Q: What does HSE06 give for Ag2PdF3Br (Amm2) (on the lattice of K2PdF3Br)?
A: The calculated E_g (direct) is 2.332 eV.

Task: estimate the HSE06 result for triclinic FeSeSN3Cl2 (P-1).
Answer: calculated bandgap 1.65 eV

Task: estimate the r2SCAN+D3(BJ) result for monoclinic C5H10N2O6 (P2_1) (at 4 gigapascals) (remark: without LO-TO splitting).
Answer: top zone-centre optical mode 3659 cm-1

Q: What does PBEsol give for monoclinic Ag4Pb (C2/m)?
A: The lowest q = 0 optical phonon frequency ν_opt (minus sign if imaginary) is 56.99 cm-1.

Q: What does PET-OMat-S (machine-learned potential) give for monoclinic FeSe4 (C2/m)?
A: The atomic volume is 20.1 Å³/atom.

Q: What does r2SCAN give for FeIn3 (P42/mnm) (on the lattice of RuIn3)?
A: The calculated bandgap is 0.00 eV.

Q: What does PBEsol+DMFT give for tetragonal Y3Ru2Al (P4/mmm)?
A: The calculated bandgap is 0.00 eV.

Task: estimate the PBEsol+D3 result for tetragonal AuInGeS4 (I-4).
Answer: E_form -0.40 eV per atom

Q: What does TM give for tetragonal Ta2Ru4NiPt (P4/mmm) (constrained to the Ta2Ru4CoNi lattice)?
A: The mean density of states in a window of roughly ±0.2 eV centred on E_F is 0.761 states/eV per atom.

Q: What does mBJ give for CaZnO2 (Pmmn)?
A: The m_e* is 0.42 m_e.

Task: estimate the PBEsol result for double perovskite Ca2LaNbO6.
Answer: calculated bandgap 3.34 eV

Q: What does TASK give for orthorhombic Cd3MnS3Se (Amm2) (-1% isotropic strain within the (001) plane)?
A: The maximum local spin moment is 4.439 μ_B.

Task: estimate the HSE06 result for hexagonal YZnSn (P6_3/mmc) (+0.5% isotropic strain within the (0001) plane).
Answer: mean density of states in a window of roughly ±0.2 eV centred on E_F 0.412 states/eV per atom, elastic strain energy 0.509 meV/atom and mean in-plane stress σ_∥ (positive = tensile) 0.710 GPa

Task: estimate the SevenNet-l3i5 (machine-learned potential) result for cubic Fe2MnNi (Fm-3m).
Answer: lowest q = 0 optical phonon frequency ν_opt (minus sign if imaginary) 188.6 cm-1

Q: What does HSE06 give for orthorhombic TaW3Cu2 (Cmmm) (-3% uniaxial deformation along [010])?
A: The calculated bandgap is 0.00 eV.

Task: estimate the PBEsol result for tetragonal PbHgZnTe3 (I4mm) (at 2 gigapascals).
Answer: mean density of states in a window of roughly ±0.2 eV centred on E_F 0.454 states/eV per atom

Q: What does r2SCAN+rVV10 give for ScInSe3 (R3m) (remark: doubtful: it includes the strain energy of another functional's geometry)?
A: The E_form is -1.30 eV per atom.

Q: What does PBEsol give for rhombohedral BaPdAuGa (R3m)?
A: The elastic stiffness coefficient c13 is 36.28 GPa, the elastic stiffness coefficient c33 is 81.62 GPa, the elastic stiffness coefficient c44 is 15.49 GPa, the ν (Hill average) is 0.338, the aggregate compressional wave velocity V_P is 3.180 km/s and the transverse sound velocity v_t of the polycrystalline aggregate is 1.574 km/s.

Task: estimate the r2SCAN result for double perovskite LiLa2RuO6.
Answer: atomic volume 12.3 Å³/atom
As measured, it has a volume of 12.20 Å³/atom (diffraction).

Task: estimate the PET-OMAD-S (machine-learned potential) result for trigonal Cd2Pb3SnS6 (P3m1).
Answer: E_form -0.52 eV per atom

Task: estimate the rev-vdW-DF2 result for tetragonal NbF5 (niobium pentafluoride) (P4/n) (at 3 gigapascals).
Answer: m_e* 2.67 m_e

Task: estimate the HSE06 result for tetragonal TiWCo4Ag2 (P-4m2).
Answer: E_form 0.72 eV per atom

Q: What does r2SCAN give for Cr4MoN3 (P63/mmc)?
A: The a is 2.910 Å, the c lattice constant is 23.03 Å, the density ρ is 6.805 g/cm^3 and the nearest-neighbor distance averaged over all atoms is 2.114 Å.

Task: estimate the SOGGA result for Pb2ZrO2Se2 (I4/mmm) (+1% uniaxial strain along [110]).
Answer: directional harmonic mean hole mass ⟨1/m_h*⟩⁻¹ 0.260 m_e, elastic strain energy 1.210 meV/atom and uniaxial stress (tension positive) 2.073 GPa

Q: What does HSE06 give for cubic PuSi3 (Pm-3m) (remark: not the ground state)?
A: The DOS spin polarization near E_F is 13.79 % and the maximum local spin moment is 4.660 μ_B.

Q: What does MACE-MPA-0 (machine-learned potential) give for tetragonal ordered Sr2Zn0.5Cd0.5Sn2OS6 (P-4) (remark: without LO-TO splitting)?
A: The top zone-centre optical mode is 624 cm-1.

Q: What does PBEsol give for Mg7S2Se2Te3 (R3m) (-0.75% biaxial strain in the (11-20) plane)?
A: The elastic strain energy is 0.705 meV/atom and the mean in-plane stress σ_∥ (positive = tensile) is -0.521 GPa.

Task: estimate the HSE06+D3 result for C10H22Cl4Se2Sn (C2/c).
Answer: shortest Cl–neighbor distance in the first coordination shell 2.397 Å and first-shell Cl bond distance (max.) 3.169 Å

Q: What does rVV10 give for monoclinic carbon tetrabromide (C2/c) (at 4 gigapascals)?
A: The m_e* is 1.64 m_e.

Task: estimate the DD-PBE0 result for monoclinic C5H13Cl3N2Zn (P2_1) (at 4 gigapascals).
Answer: calculated E_g (direct) 8.701 eV

Q: What does PBEsol give for monoclinic SbIn3Se6 (P2_1/m) (constrained to the SbIn3S6 lattice)?
A: The m_e* is 0.35 m_e.

Task: estimate the PBEsol result for rhombohedral Ta3Co3Al2 (R32).
Answer: atomic volume 14.0 Å³/atom